We ran PBE+U on Sr2Mn6O13 (No. 12) and found that its cell parameter a is 14.73 Å, its b-axis lattice constant is 3.955 Å, its c is 8.902 Å and its angle β between the conventional lattice vectors a and c is 98.40 °.
We ran DFT (PBEsol) on MnMo3P4 (No. 187) and found that its cell parameter a is 3.191 Å, its c is 12.22 Å, its crystallographic density Dx is 7.188 g/cc, its average nearest-neighbor distance is 2.371 Å, its minimum first-shell distance around Mn is 2.266 Å and its longest Mn bond length in the first coordination shell is 2.266 Å.
We ran DFT (PBEsol) on Fe3Ni2 (Fmmm) (-0.5% biaxial strain in the (001) plane) and found that its cell parameter a is 3.028 Å, its b-axis lattice constant is 3.739 Å, its c is 18.99 Å, its crystallographic density Dx is 8.801 g/cc, its average nearest-neighbor distance is 2.399 Å and its minimum first-shell distance around Fe is 2.400 Å.
We ran MACE-MPA-0+D3(BJ) (machine-learned potential) on beta-silicon nitride (+2.4% biaxial strain in the (0001) plane) and found that its lowest optical phonon frequency at Γ (imaginary shown as negative) is 190.5 cm-1.
Experiment gives W (Im-3m) a volume of 15.85 Å³/atom (diffraction). When W (tungsten) (No. 229) is calculated with WC, the mean atomic volume is 15.8 Å3/atom.
When Zr11VO24 (Pmm2) is calculated with HSE06 hybrid DFT, the largest single-site spin moment (m_max) is 0.780 μ_B.
When Co6ZnGeC2 (No. 123) is calculated with MACE-MPA-0 (machine-learned potential), the elastic stiffness c44 is 55.66 GPa.
We ran DFT (PBEsol) on SnGeSe2 (R-3m) (-0.5% biaxial strain in the (0001) plane) and found that its cell parameter a is 4.037 Å, its c is 20.08 Å, its crystallographic density Dx is 6.138 g/cc, its average nearest-neighbor distance is 2.835 Å, its minimum first-shell distance around Sn is 2.944 Å and its longest Sn bond length in the first coordination shell is 2.944 Å.
When Mg5AgAuZn5 (No. 6) (-1% biaxial strain in the (010) plane) is calculated with DFT (PBEsol), the strain energy is 0.657 meV atom⁻¹ and the half-trace of the in-plane stress tensor (compression negative) is -0.601 GPa.
When LiNbCl6 (lithium hexachloroniobate) (No. 148) is calculated with revTPSS (remark: doubtful: it includes the strain energy of another functional's geometry), the formation energy per atom is -1.38 eV per atom.
We ran PET-MAD-S 1.6 (machine-learned potential) on Pt3IrAl4 (R3) and found that its mean atomic volume is 14.4 Å3/atom.
When HfZr3S8 (Cmmm) is calculated with DFT (PBEsol), the crystallographic density Dx is 5.038 g/cc, the average nearest-neighbor distance is 2.619 Å, the cell parameter a is 8.096 Å, the b-axis lattice constant is 12.45 Å, the c is 4.634 Å and the avg. NN distance at the S site (4 neighbors) is 2.677 Å.
We ran LAK on NaLaTi2O6 (sodium lanthanum titanate) (No. 123) and found that its me* is 0.71 mₑ.
Measurements on LiBiO3 (Pccn) find an optical gap of 1.8 eV (diffuse reflectance). When LiBiO3 (lithium bismuthate) (No. 167) is calculated with DFT (PBE), the calculated direct band gap is 0.772 eV.
We ran DFT (PBE) on SnGeTi2O8 (Pmmm) (-0.8% uniaxial strain along [001]) and found that its hole conductivity effective mass (directional harmonic mean) is 1.635 mₑ.
When ordered Ga0.75Al0.25N (No. 8) (+1% biaxial strain in the (001) plane) is calculated with GFN1-xTB (tight binding), the strain energy is 1.364 meV atom⁻¹ and the half-trace of the in-plane stress tensor (compression negative) is 1.691 GPa.